Cs₂Au₂Cd (Immm), (001) slab by r2SCAN+rVV10 => WF 1.8 eV
hexagonal germanium(II) selenide by hybrid DFT (HSE06) => calculated electronic band gap 0.2 eV; vs experiment: GeSe (P63mc): optical gap 0.5 eV (nanostructure, doped, 295 K, synchrotron FTIR absorbance)
SrTmInO₄ (Pmc2₁) by DFT (r2SCAN) => V/N 14 Å3/atom
Ca₂Bi₂TiTa₂O₁₂ (Pc) by DFT (r2SCAN) => shear modulus of elasticity 72 GPa, modulus of elasticity 171 GPa
CaThTa2O8 (C2) by DFT-PBEsol => shear modulus of elasticity 66 GPa, modulus of elasticity 172 GPa
Ba₈Mg₃RuW₄O₂₄ (Pm3̄m) by r2SCAN+U => mass per unit volume 7.47 g/cc
CaHf₃S₆ (I4₁/amd), (001) slab by r2SCAN+rVV10 => surface energy per unit area 0.7 J/m²
Te₂S (C2), temperature: 600, bands: hse06, carriers: holes, doping: 19 by strained cells' stresses (r2SCAN) => AMSET input longitudinal modulus 27 GPa
Pt3B2 (R-3c), (0001) surface by DFT (r2SCAN) => surface energy per unit area 1.6 J/m²
Na₂Hf₂Sb₂O (I4/mmm) by DFT (r2SCAN) => V/N 23 Å3/atom
β-pyrochlore CsW₂O₆ by r2SCAN+rVV10 => net magnetization 0.1 Bohr magnetons per atom
NaBiSe2 (C2/c) by r2SCAN+rVV10 => calculated electronic band gap 0.8 eV
ZrAsTe (P4/nmm) by r2SCAN+D4 => V/N 24 Å3/atom
RbInTe₂ (I4/mcm) by r2SCAN+rVV10 => enthalpy of formation -0.9 eV/atom
Nb₆SnAs (F4₁32) by DFT (LDA) => enthalpy of formation -0.3 eV/atom
MgAl₂Se₄ (I4̄2m) by r2SCAN+rVV10 => shear modulus of elasticity 21 GPa, modulus of elasticity 54 GPa
CsDySb₂Te₅ (Pnma), temperature: 300 by Boltzmann equation in r2SCAN => lattice thermal conductivity (κ_xx + κ_yy + κ_zz)/3 at 300 K (r2SCAN, BTE) 0.42 W m⁻¹ K⁻¹, smallest principal value of the lattice thermal conductivity tensor at 300 K from the Boltzmann transport equation with r²SCAN 0.24 W m⁻¹ K⁻¹, ratio of maximum to minimum directional lattice thermal conductivity at 300 K from the Boltzmann transport equation with the r2SCAN functional 3.11, mean relative phonon linewidth at 300 K (BTE, r2SCAN) 7.60 %, relative coherence contribution to the lattice thermal conductivity at 300 K (BTE, r2SCAN) 47.00 %
Ag₂CdTiTe₄ (I4̄2m), temperature: 300, bands: hse06, carriers: holes, doping: 19 by strained cells' levels (r2SCAN, without spin-orbit coupling) => deformation potential E_def of the valence band 1.6 eV
ordered Zr₀.₂₅Ti₀.₇₅O₂ (P2) by r2SCANh => high-frequency dielectric constant ε_∞ 5.65, lowest optical phonon frequency at Γ 123 1/cm, wavenumber of the highest vibrational mode at the Brillouin zone center with TO–LO splitting 856 1/cm
AlMoO₃ (P3̄1m) by hybrid DFT (HSE06) => calculated electronic band gap 2.6 eV
SiTe (Cmc21) by HSE06+D3 (remark: relaxed again to a b axis 6% shorter than its try's) => frequency of the highest-intensity Raman-active mode at the HSE06 level 148 1/cm, absolute Raman efficiency of the dominant line above 50 cm⁻¹ at the HSE06 level 12880.8 10⁻⁹ per cm and steradian, HSE06 Raman efficiency summed over all non-longitudinal modes above 50 cm⁻¹ 43205.1 10⁻⁹ per cm and steradian, integrated intensity of the strongest Raman mode normalized to the total spectral area, calculated with HSE06 30 %, maximum phonon frequency ω_max at Γ (HSE06, no NAC) 548 1/cm
Li₃Nb₄Ru₃RhGe₄ (P4̄3m) by hybrid DFT (HSE06) => net magnetization 0.0 Bohr magnetons per atom
TiVO₄ (Cmmm) by DFT (r2SCAN) (remark: the magnetic order is undecided) => largest site-resolved magnetic moment 0.82 μ_B, magnetization 0.19 T, abs((N_↑ − N_↓)/(N_↑ + N_↓)) at E_F 100 %, FM stabilisation energy against the most favourable competing order -0.1 meV per magnetic atom
Y₂SiO₄(CO₃) (P1̄) by DFT (r2SCAN) => bulk modulus K 138 GPa